DFT results

1. Ti2CrRh (#123): DFT-HSE06 density of states within about 0.4 eV of the Fermi level 0.627 states/eV per atom
2. In2GaAlN4 (#38), neutral aluminum vacancy defect, 32-site supercell: DFT-HSE06 (remark: doubtful: the cell, or its vacuum, may be too small for this result) calculated widest gap near the Fermi level 0.814 eV, calculated gap between filled and empty levels 0.284 eV, net spin moment of the cell 1 μB, largest spin moment on one atom 0.367 μB
3. ZrFe2Al (Immm): DFT-r2SCAN (remark: doubtful) bulk modulus 114 GPa
4. mitrofanovite Pt3Te4 (R-3m), Zr substituting for Pt (next to 3 Pt and 3 Te), 1 in 12: DFT-HSE06 substitution energy -0.8 eV
5. ScNiP (#62), (001) surface, 3.5 Å thick film: WC (remark: doubtful: it includes the strain energy of another functional's geometry) surface energy 2.1 J/m²
6. rutile-type ZrO2: rigid-ion Morse (force field) volume 13 Å³ per atom [experiment: ZrO2 (P21/c): volume = 11.72 Å³/atom (diffraction)]
7. CoO8Cl2 (#148), two-dimensional crystal, 1 layer thick: PBEsol+DMFT largest lasting moment of a d shell in the paramagnet 2.862 μB, largest instantaneous moment of a d shell 2.889 μB
8. CsK4CuBi2 (#166): DFT-HSE06 density 4.002 g/cm³, mean distance to the nearest neighbour 3.270 Å, lattice constant a 6.129 Å, lattice constant c 29.49 Å, mean distance from Cs to its 8 nearest neighbours 3.901 Å, mean distance from K to its 8 nearest neighbours 3.833 Å